Simulation summary

- tetragonal lanthanum oxyfluoride [P4/nmm]: SCAN+rVV10 volume 16 Å³ per atom [lab value: volume 16.32 Å³/atom (diffraction)]
- lithium barium phosphide (LiBaP) [Cmcm]: LDA volume 24 Å³ per atom
- zirconium titanium lead phosphide (Zr$_{2}$Ti$_{2}$PbP) [I4mm]: MACE-MPA-0 (machine-learned potential) volume 19 Å³ per atom
- InGeBi [Cm]: SOGGA11 volume 26 Å³ per atom
- hafnium tungsten boride (HfW$_{3}$B$_{4}$) [Pmm2]: r²SCAN volume 11 Å³ per atom
- tungsten silicide (WSi) [P2$_{1}$3]: rev-vdW-DF2 volume 15 Å³ per atom
- Au-Al compound AuAl [Pnma]: HISS (remark: doubtful: it relaxed to a cell whose proportions differ from the given one's by over 8%) volume 17 Å³ per atom
- calcium zinc arsenide (CaZn$_{2}$As$_{2}$) [P$\bar{3}$m1]: PET-MAD-S 1.6 (machine-learned potential) volume 21 Å³ per atom [lab value: volume 21.03 Å³/atom (diffraction)]